| crystal | space group | experimental value | functional | lattice parameter along the a axis [Å] |
|---|---|---|---|---|
| A15 Ti<sub>3</sub>Ir | #223 | a = 5.012 Å (experimental value quoted from ICSD 641115) | HSEsol | 4.952 |
| inverse perovskite LiBaF<sub>3</sub> | - | a = 3.996 Å (inverse cubic perovskite, X-ray powder diffraction) | BLYP | 4.079 |